Calculated properties

* Ga2Al2PSb3 (space group Pm): MACE-MPA-0+D3(BJ) (machine-learned potential) formation energy per atom -0.16 eV atom⁻¹
* potassium oxide (space group Fm3̄m): DFT-LDA (remark: doubtful) reciprocal of the direction-averaged inverse hole effective mass 3.566 m_0
* TaNb₂Bi₃ (space group Cm): PET-OMat-S+D3(BJ) (machine-learned potential) lowest optical phonon frequency at Γ (imaginary shown as negative) 48.44 cm^-1
* AlB2-type titanium diboride: DFT (PBE) (remark: without LO-TO splitting) highest-frequency Γ mode without LO–TO splitting 884 cm^-1
* CoSe (space group P63/mmc): DFT (PBEsol) density of states within about 0.2 eV of the Fermi energy 0.922 states/eV per atom, ⟨vF⟩ 3.237 10⁵ m/s
* Ge3Si3N8 (space group R3): revPBE electron effective mass m* 0.39 m_0
* ordered WS₁.₅Se₀.₅ (space group Pmm2): GFN1-xTB (tight binding) volume per atom 17.5 Å3/atom
* Cs₂MoTlF₆ (space group Fm3̄m): DFT (PBE) mass per unit volume 5.168 g/cc, average distance from each atom to its closest neighbor 2.401 Å, a 9.562 Å, ⟨d⟩ from the Tl site to its 6 NNs 2.707 Å [measured: density = 5.32 g/cm³ (elpasolite, powder), a = 9.39 Å (powder, X-ray diffraction)]
* α-gallium nitride: DFT (PBE) formation energy per atom -0.40 eV atom⁻¹ [measured: formation enthalpy = -160 kJ/mol (298 K, thermochemical tables)]
* 1T-hafnium disulfide, -1% [11̄00] uniaxial strain: GW (G₀W₀@LDA) calculated electronic band gap 1.81 eV [measured: unstrained HfS2 (P-3m1): band gap = 1.7 eV]
* hcp tantalum (space group P6₃/mmc): DFT-LDA density of states within about 0.2 eV of the Fermi energy 1.351 states/eV per atom
* Co₂RuAl (space group Fm3̄m): PW91 calculated electronic band gap 0.00 eV
* ordered Hf₀.₂₅Zr₀.₇₅O₂ (space group Amm2), -1% isotropic strain within the (001) plane: SevenNet-0 (machine-learned potential) volume per atom 11.4 Å3/atom
* CuSnAl (space group Fmmm): PET-MAD-S 1.6 (machine-learned potential) (remark: without LO-TO splitting) highest-frequency Γ mode without LO–TO splitting 233 cm^-1
* Ti₂NbCN₂ (space group P3̄m1), -3% isotropic strain within the (0001) plane: r2SCAN meta-GGA (remark: doubtful: the k-mesh, or the interpolation on it, may be too coarse) density of states within about 0.2 eV of the Fermi energy 0.360 states/eV per atom
* Cs3BrI2 (space group P4/mmm): DFT-LDA stiffness matrix element C13 10.78 GPa, stiffness matrix element C33 34.86 GPa, stiffness matrix element C44 10.39 GPa